First-principles data

Task: estimate the HSE06 result for ordered Ge0.2Si0.8C (Cm).
Answer: computed band gap 2.29 eV

Task: estimate the PBE result for beta-Ge3N4 (P63/m).
Answer: computed band gap 1.75 eV

Q: What does PBE+D3 give for orthorhombic BaI2 (Pnma)?
A: The computed band gap is 3.58 eV.

Task: estimate the HSE06@PBE result for thallium bismuth disulfide (R-3m).
Answer: computed band gap 0.91 eV
As measured, it has a band gap of 0.4 eV.

Q: What does LDA give for the (11-20) surface of NiTeSe (P3m1) (7.4 Å film)?
A: The computed band gap is 0.00 eV.

Q: What does HSE06@PBE give for BaNb2O15Sr4Ta2 (P3m1)?
A: The computed band gap is 4.99 eV.

Task: estimate the PBE result for a slab model of the (111) surface of elemental iron (approx. thickness 10 Å, Ru instead of the outermost Fe).
Answer: computed band gap 0.00 eV

Task: estimate the HSE06@PBE result for rock-salt rubidium chloride(001) surface (Fm-3m) (thickness t = 16.3 Å).
Answer: computed band gap 6.09 eV
In the lab, bulk RbCl (rocksalt, Fm-3m) shows a band gap of 8.2 eV (80 K, direct, Γ15(3/2)-Γ1 interband threshold, optical absorption).

Q: What does PBEsol give for the (010) surface of TiMoSi2 (P-6m2) (7.3 Å film)?
A: The computed band gap is 0.00 eV.

Q: What does HSEsol give for ε-indium(II) selenide?
A: The computed band gap is 0.96 eV.
Measurements on InSe (P-6m2) find a band gap of 1.31 eV (4 K, near-band-edge photoluminescence peak).

Task: estimate the MS2 result for wurtzite aluminum monophosphide (P63mc).
Answer: computed band gap 2.40 eV
When AlP (zincblende, F-43m) is measured, the band gap is 2.52 eV (300 K, indirect).

Q: What does optB88-vdW give for HfMgN2(110) surface (I-42d) (thickness t = 3.4 Å)?
A: The computed band gap is 1.39 eV.

Q: What does PBE give for N2NbZr(11-20) surface (P-6m2) (thickness t = 4.6 Å)?
A: The computed band gap is 0.00 eV.

Task: estimate the HSE06@PBE result for the (11-20) surface of HgZnS2 (P3m1) (7.9 Å film).
Answer: computed band gap 2.50 eV

Task: estimate the HSE06@PBE result for Cs2SnF6 (P-3m1).
Answer: computed band gap 8.02 eV

Q: What does r²SCAN give for elemental silicon(001) surface (H-capped slab of thickness 6.8 Å)?
A: The computed band gap is 1.90 eV.
In experiments on bulk Si (diamond structure, Fd-3m), the band gap is 1.12 eV.

Q: What does vdW-DF-cx give for ordered GaAs0.5Sb0.5(010) surface (Pmc21) (thickness t = 14.6 Å)?
A: The computed band gap is 0.24 eV.
Experimentally, bulk GaAs0.5Sb0.5 (alloy, F-43m) has a band gap of 0.81 eV.

Q: What does revPBE give for the (100) surface of CuAuSn (I4/mmm) (8.1 Å film)?
A: The computed band gap is 0.00 eV.

Task: estimate the PBE result for In6AlGaN8 (Cm).
Answer: computed band gap 0.55 eV

Task: estimate the HSE06 result for AlBN2(11-20) surface (P3m1) (thickness t = 7.1 Å).
Answer: computed band gap 3.62 eV

Q: What does HSEsol give for ordered Cs0.5Na0.5F(11-20) surface (R-3m) (thickness t = 9.5 Å)?
A: The computed band gap is 6.00 eV.

Task: estimate the PBE+D3(BJ) result for a free-standing 2D crystal of MoReS8Ta2 (Cm) (1-layer slab).
Answer: computed band gap 0.00 eV

Q: What does PBEsol give for La2MgO6Ti(010) surface (P21/c) (thickness t = 11.1 Å)?
A: The computed band gap is 2.96 eV.

Q: What does PBE give for ordered Sn0.2Si0.8C (I-4m2)?
A: The computed band gap is 1.14 eV.

Q: What does PBE0 give for zinc-blende CdTe (F-43m)?
A: The computed band gap is 2.03 eV.
As measured, it has a band gap of 1.45 eV (bulk).

Q: What does r²SCAN give for yttrium nickel borocarbide(100) surface (I4/mmm) (thickness t = 7.1 Å)?
A: The computed band gap is 0.00 eV.
As measured, bulk YNi2B2C (I4/mmm) has a band gap of 0 eV (a metal, no gap).

Task: estimate the RPBE result for the (11-20) surface of Fe2TeSe (R-3m) (5.5 Å film) (remark: doubtful).
Answer: computed band gap 0.00 eV

Q: What does RPBE give for a (100) film of Pt2GeSi (about 7 Å thick (on the ordered crystal's own axes), with Pd for the outermost Ge)?
A: The computed band gap is 0.00 eV.

Q: What does PBE+SOC give for a free-standing 2D crystal of MoSeTe (P-3m1) (2 layers thick)?
A: The computed band gap is 1.01 eV.

Task: estimate the PBE result for ordered Ga0.5Al0.5Sb0.75As0.25(11-20) surface (R3m) (thickness t = 10.8 Å).
Answer: computed band gap 0.63 eV

Q: What does PBE give for a free-standing 2D crystal of GeSSe (remark: doubtful: the gap is so narrow that the bands may be crossed or inverted)?
A: The computed band gap is 0.12 eV.

Task: estimate the r²SCAN result for NbO3SeTa (P31m).
Answer: computed band gap 0.00 eV